Q: What does HSE give for BaBr6Si (space group Fm-3m)?
A: The computed E_gap is 2.64 eV.

Q: What does HSE give for MnB (space group Cmcm) (+2% biaxial strain in the (001) plane)?
A: The computed E_gap is 0.00 eV.
In the lab, unstrained MnB (Pnma) shows a band gap of 0 eV (a metal, no gap).

Q: What does B3PW91 give for CH4N2Se (space group Pmc21) (in the unit cell of CH4N2S) (remark: doubtful: a control may not isolate what it is meant to, or may not be quite as described)?
A: The computed E_gap is 4.32 eV.

Q: What does r²SCAN give for Ba2O6PbW (space group C2/m) (in the unit cell of Ba2CaWO6)?
A: The computed E_gap is 1.68 eV.

Task: estimate the LDA result for RuTi3 (space group P4/mmm).
Answer: computed E_gap 0.00 eV

Task: estimate the HISS result for SrRuTeO6 (space group P312).
Answer: computed E_gap 3.01 eV

Q: What does QSGW give for Se3Y2 (space group P-3m1)?
A: The computed E_gap is 2.22 eV.

Q: What does r²SCAN give for PdY8 (space group P-62m) (-1.6% (0001) biaxial strain)?
A: The computed E_gap is 0.00 eV.

Task: estimate the HSE result for SnCd3Se4 (space group I4/mmm) (-3% biaxial strain in the (001) plane).
Answer: computed E_gap 0.00 eV

Task: estimate the r²SCAN result for AsLa4PTe2 (space group Pmm2).
Answer: computed E_gap 0.00 eV

Task: estimate the r²SCAN result for Mg3Cd3Se5Te (space group P3m1).
Answer: computed E_gap 1.00 eV

Q: What does r²SCAN give for SbSc4Te3 (space group Fmmm)?
A: The computed E_gap is 0.00 eV.

Q: What does PBEsol+DMFT give for Al2Co4InMn (space group Pmmm)?
A: The computed E_gap is 0.00 eV.

Task: estimate the HSE result for MnPd2Pt9 (space group P4/mmm).
Answer: computed E_gap 0.00 eV

Task: estimate the HSE06+D3 result for C18H10Cl2O2S2 (space group P-1) (P = 2 GPa).
Answer: computed E_gap 1.94 eV
When C18H10Cl2O2S2 (P-1) at ambient pressure is measured, the optical gap is 2.08 eV (295 K, optical spectroscopy).

Q: What does rSCAN give for stannite Cu2ZnSiTe4 (space group I-42m)?
A: The computed E_gap is 0.56 eV.
In experiments on it, the band gap is 1.47 eV (stannite, 300 K, direct).